Calculated properties

GaInP₂ [P3m1], -4.5% biaxial (0001) strain at constant perpendicular cell length
functional: DFT (PBEsol)
lowest optical phonon frequency at Γ (imaginary shown as negative): 35.69 cm^-1

Ga2AlP3 [I-4m2], -2.4% biaxial strain in the (001) plane
functional: GFN1-xTB (tight binding)
lowest optical phonon frequency at Γ (imaginary shown as negative): 85.48 cm^-1

Ag₄Br₃Cl [Pm3̄m]
functional: DFT (PBEsol)
lowest optical phonon frequency at Γ (imaginary shown as negative): 25.97 cm^-1

Co₂PCl [P4̄m2]
functional: PET-OMat-S (machine-learned potential)
lowest optical phonon frequency at Γ (imaginary shown as negative): 111.7 cm^-1

Sn₂CaSrO₆ [P4/mmm]
functional: rigid-ion Morse (force field)
lowest optical phonon frequency at Γ (imaginary shown as negative): -36.42 cm^-1

GaInCu₂O₄ [C2/m], at 5 GPa
functional: MACE-MPA-0 (machine-learned potential)
lowest optical phonon frequency at Γ (imaginary shown as negative): 84.16 cm^-1

W₃VCN₃ [Cm]
functional: PET-OMAD-S (machine-learned potential)
lowest optical phonon frequency at Γ (imaginary shown as negative): 112.5 cm^-1

Ca2ZnO2Cl2 [I4/mmm], at 15 GPa
functional: PBEsol+D3
lowest optical phonon frequency at Γ (imaginary shown as negative): 137.7 cm^-1

bütschliite CaK₂C₂O₆, -3% biaxial (101̄0) strain at constant perpendicular cell length
functional: DFT (PBEsol)
lowest optical phonon frequency at Γ (imaginary shown as negative): 66.95 cm^-1
average electronic part of the relative permittivity: 2.685
polarization-averaged long-wavelength refractive index: 1.639
measured: unstrained CaK2C2O6 (R-3m): refractive index = 1.605 (at 589 nm, in the basal plane)

HgAgNaO₂ [I4mm]
functional: DFT (PBEsol)
lowest optical phonon frequency at Γ (imaginary shown as negative): 53.79 cm^-1

InBNAs [R3m], at the lattice parameters of GaBNAs
functional: DFT-LDA
lowest optical phonon frequency at Γ (imaginary shown as negative): 91.73 cm^-1

InAlGa2As2Bi2 [Pm]
functional: DFT (PBEsol)
lowest optical phonon frequency at Γ (imaginary shown as negative): 28.32 cm^-1